* Al$_3$In$_2$P$_2$Sb$_3$ (R3m, no. 160): DFT-r2SCAN a 4.280 angstrom, lattice parameter c 52.63 angstrom, D$_{calc}$ 4.402 g/cm³, avg. NN distance r$_{NN}$ 2.571 angstrom, shortest Sb–neighbor distance in the first coordination shell 2.639 angstrom, largest Sb–ligand distance in the first coordination shell 2.808 angstrom
* In2PAs (P-4m2): DFT-PBEsol a 4.233 angstrom, lattice parameter c 11.95 angstrom, D$_{calc}$ 5.205 g/cm³, avg. NN distance r$_{NN}$ 2.583 angstrom
* Zn$_2$CuMg (P6$_3$/mmc, no. 194): DFT-r2SCAN a 4.183 angstrom, lattice parameter c 8.117 angstrom, D$_{calc}$ 5.904 g/cm³, avg. NN distance r$_{NN}$ 2.559 angstrom
* silver indium ditelluride (AgInTe$_2$) (I$\bar{4}$2d, no. 122): DFT-r2SCAN a 6.515 angstrom, lattice parameter c 12.84 angstrom, D$_{calc}$ 5.825 g/cm³, avg. NN distance r$_{NN}$ 2.801 angstrom, d$_{min}$(Ag–any atom) 2.794 angstrom [lab value: a = 6.43, c = 12.64 Å (chalcopyrite, polycrystal, X-ray powder diffraction), density 6.12 g/cm³ (chalcopyrite, X-ray)]
* Rh$_2$Sr$_2$GeSi (P4mm, no. 99): DFT-r2SCAN a 4.112 angstrom, lattice parameter c 8.880 angstrom, D$_{calc}$ 5.328 g/cm³, avg. NN distance r$_{NN}$ 2.674 angstrom
* GaB2P3 (P3m1): DFT-r2SCAN a 3.411 angstrom, lattice parameter c 8.523 angstrom, D$_{calc}$ 3.563 g/cm³, avg. NN distance r$_{NN}$ 2.022 angstrom, shortest Ga–neighbor distance in the first coordination shell 2.218 angstrom, largest Ga–ligand distance in the first coordination shell 2.332 angstrom
* HgZnS$_2$ (Pmn2$_1$, no. 31), (001) biaxial strain, ε = +1.5%: DFT-HSE06 a 4.072 angstrom, b 7.118 angstrom, lattice parameter c 6.661 angstrom, D$_{calc}$ 5.679 g/cm³, avg. NN distance r$_{NN}$ 2.420 angstrom, shortest Zn–neighbor distance in the first coordination shell 2.389 angstrom
* AgCuZnGeTe4 (I-4), +1.5% biaxial strain in the (001) plane: DFT-r2SCAN a 6.222 angstrom, lattice parameter c 12.06 angstrom, D$_{calc}$ 5.833 g/cm³, avg. NN distance r$_{NN}$ 2.614 angstrom, shortest Te–neighbor distance in the first coordination shell 2.559 angstrom, largest Te–ligand distance in the first coordination shell 2.752 angstrom
* Ni$_2$BaP$_2$ (I4/mmm, no. 139): DFT-PBEsol a 3.859 angstrom, lattice parameter c 11.85 angstrom, D$_{calc}$ 5.957 g/cm³, avg. NN distance r$_{NN}$ 2.439 angstrom, shortest Ni–neighbor distance in the first coordination shell 2.223 angstrom, largest Ni–ligand distance in the first coordination shell 2.223 angstrom [lab value: a = 3.947, c = 11.82 Å]
* HgAgNaGeSSe$_3$ (P1, no. 1), (010) biaxial strain, ε = +1%: DFT-HSE06 a 5.847 angstrom, b 5.765 angstrom, lattice parameter c 7.583 angstrom, D$_{calc}$ 5.172 g/cm³, avg. NN distance r$_{NN}$ 2.437 angstrom, shortest S–neighbor distance in the first coordination shell 2.228 angstrom
* MoNbZr$_2$N$_4$ (Pmm2, no. 25): DFT-r2SCAN a 3.039 angstrom, b 5.562 angstrom, lattice parameter c 5.272 angstrom, D$_{calc}$ 7.963 g/cm³, avg. NN distance r$_{NN}$ 2.229 angstrom
* SrCaIr2Fe2Ge4 (C222): DFT-r2SCAN a 5.795 angstrom, b 10.80 angstrom, lattice parameter c 5.823 angstrom, D$_{calc}$ 8.336 g/cm³, avg. NN distance r$_{NN}$ 2.606 angstrom